First-principles data

Al2SiSe in I-42d; r²SCAN; atomic volume 23 Å^3/atom
MgAg2GeSe4 in C2; PET-MAD-S 1.6 (machine-learned potential); atomic volume 26 Å^3/atom
K2TeBr4I2 in C2/m; HSE06; atomic volume 40 Å^3/atom
HoNiGe2 in Cmcm; r²SCAN; atomic volume 18 Å^3/atom
Ni2CuAgIn2 in Amm2; r²SCAN; atomic volume 17 Å^3/atom
Li3SbO4 in P2/c; PBEsol; atomic volume 9 Å^3/atom; vs experiment: volume = 9.49 Å³/atom (293 K, diffraction)
Ti2RhNiSb2 in R3m; PBEsol; atomic volume 18 Å^3/atom
CdTe in Pbca; Stillinger-Weber (force field); atomic volume 37 Å^3/atom; vs experiment: CdTe (F-43m): volume = 34.01 Å³/atom (diffraction)
TaTiWMo5 in P42/mmc; PBEsol; atomic volume 16 Å^3/atom
AlB2-type TaB2 in P6/mmm; PBEsol; atomic volume 9 Å^3/atom; vs experiment: volume = 8.93 Å³/atom (diffraction)
Rb2Na2Pb4SbAs3 in Cm; HSE06; atomic volume 33 Å^3/atom
SrYAgSSe2 in Cmcm; BLYP; atomic volume 27 Å^3/atom